When TaWN2 (Cm) is calculated with PET-OMat-S (machine-learned potential), the E_form is -0.45 eV atom⁻¹.

We ran PET-MAD-S 1.6 (machine-learned potential) on Li3In2 (R-3m) and found that its E_form is -0.38 eV atom⁻¹. Experiment gives it a formation enthalpy of -130.5 kJ/mol, or -0.2705 eV/atom (298 K, solution calorimetry in liquid tin).

When TiSn3S7Se (Cm) is calculated with PBEsol (remark: doubtful: it includes the strain energy of another functional's geometry), the E_form is -0.63 eV atom⁻¹.

We ran PBE+D3(BJ) on a sheet of Bi4SSeTe4 (C2/m) (1 monolayer) and found that its E_form is -0.23 eV atom⁻¹.

We ran PBE on CdScInO4 (R3m) and found that its E_form is -2.05 eV atom⁻¹.

We ran PET-OMat-S (machine-learned potential) on Co2GeSi (P2_1) and found that its E_form is -0.38 eV atom⁻¹.

When potassium triselenide (Cmc2_1) is calculated with PET-MAD-S 1.6 (machine-learned potential), the E_form is -0.97 eV atom⁻¹.

When TaMoS4 (Pmmn) is calculated with PBE (remark: doubtful: it includes the strain energy of another functional's geometry), the E_form is -1.02 eV atom⁻¹.

We ran PBE on niobium iron antimonide half-Heusler and found that its E_form is -0.35 eV atom⁻¹.

We ran PBEsol on Ge2SnN4 (P21/m) and found that its E_form is -0.08 eV atom⁻¹.

When GaAlS3 (R3c) is calculated with r²SCAN+D4, the E_form is -1.01 eV atom⁻¹.

When VWN2 (Imm2) is calculated with PBEsol, the E_form is -0.95 eV atom⁻¹.